First-principles data

Within HSE06, Y3TaO7 in C2221 is found to have a calculated band gap of 5.07 eV. hexagonal YPdAl in #189 ((112̄0) in-plane biaxial strain of -1%) was studied in PBEsol, where its calculated band gap equals 0.00 eV. Within r2SCAN, Hf₂ZrGeO₈ in #25 (lattice parameters set to Hf₂ZrNbO₈ values) is found to have a calculated band gap of 1.22 eV. TlScSe₂ in #166 was studied in PBEsol0, where its calculated band gap equals 1.62 eV. Within r2SCAN, rock-salt LiBr in Fm-3m is found to have a calculated band gap of 5.84 eV. As measured, it has a band gap of 7.6 eV (NaCl structure). Bi₂ZrWO₈ in #5 ((010) in-plane biaxial strain of -2.4%) was studied in PBEsol, where its calculated band gap equals 1.89 eV. ordered Mg₀.₅Zn₀.₅Se in #156 (ordered P3m1 structure with 12% unlike-atom pairs) was studied in HSE06, where its calculated band gap equals 2.54 eV. Within PBEsol, MgMnTe₂ in #160 (remark: not the ground state) is found to have a calculated band gap of 0.62 eV. SrMg₂N₂ in #99 (under uniaxial strain of -1.5% in the [100] direction, other dimensions fixed) was studied in B3LYP, where its calculated band gap equals 2.71 eV. A nanosheet of WSeTe (uniaxial strain of +0.75% parallel to the shortest primitive vector) was studied in HSE06@PBE, where its calculated band gap equals 1.89 eV. ordered Al₀.₈Ga₀.₂N in #160 ((0001) in-plane biaxial strain of -0.8%) was studied in r2SCAN, where its calculated band gap equals 3.42 eV. Sc₃InAl₂N₆ in #5 (-1% [001] uniaxial strain) was studied in PBEsol, where its calculated band gap equals 1.17 eV. Within GW (G0W0@LDA), LiNaO in #129 ((001) in-plane biaxial strain of -1.6%) is found to have a calculated band gap of 6.10 eV. NbAlN₂ in #156 (lattice parameters set to NbVN₂ values) was studied in LDA, where its calculated band gap equals 0.00 eV. Within r2SCAN, Mg4SnSiO8 in F-43m is found to have a calculated band gap of 3.67 eV. WNbSi₂ in #26 was studied in LDA, where its calculated band gap equals 0.00 eV. Within HSE06@PBE, K₂N₂O₃S₃ in #6 is found to have a calculated band gap of 2.09 eV. SnSi5Ge6 in Pm (+5.4% shear strain between [010] and [100]) was studied in PBE, where its calculated band gap equals 0.00 eV. Within HSE06, Ca2AgO6I in Fm-3m is found to have a calculated band gap of 0.40 eV. Within LDA+SOC, AgZn in #123 (sheared by +1.5% between the [110] and [001] axes) is found to have a calculated band gap of 0.00 eV. When unstrained AgZn (phase not stated) is measured, the band gap is 0 eV (metallic, no gap). Within PBEsol+D3, Ga2InN3 in R3 (+1.6% uniaxial strain along [0001], other dimensions held) is found to have a calculated band gap of 0.75 eV. AuAg₉In₂ in #65 (+1.6% [100] uniaxial strain) was studied in PBE, where its calculated band gap equals 0.00 eV. Na₂SeO₃ in #150 ((0001) in-plane biaxial strain of +1.5%) was studied in LDA, where its calculated band gap equals 3.89 eV. ordered AsGa₀.₅Al₀.₅N₂ in #156 (lattice parameters set to In₂GaAlN₄ values) was studied in HSEsol, where its calculated band gap equals 0.00 eV. Within r2SCAN, KBiHf2O6 in Pmm2 (at 7.5 GPa) is found to have a calculated band gap of 4.09 eV. A nanosheet of MoSSe was studied in HSE06@PBE, where its calculated band gap equals 2.23 eV. Na₂CO₃ in #12 ((001) in-plane biaxial strain of -1.5%) was studied in HSE06@PBE, where its calculated band gap equals 6.02 eV. Within PBE, Ag2CuTi in P4/mmm (at 16 GPa) is found to have a calculated band gap of 0.00 eV. LaYO₃ in #156 was studied in B3LYP, where its calculated band gap equals 5.97 eV. Within PBE, TiMoSi₄ in #38 ((001) in-plane biaxial strain of +1%) is found to have a calculated band gap of 0.00 eV. 1T-SnSe₂ (-2.25% [11̄00] uniaxial strain) was studied in HSE06@PBE, where its calculated band gap equals 0.81 eV. In the lab, unstrained SnSe2 (P-3m1) shows a band gap of 1.23 eV (piezoreflectance and absorption). ZnIn₅ in #155 ((0001) in-plane biaxial strain of -0.5%) was studied in PBEsol, where its calculated band gap equals 0.00 eV.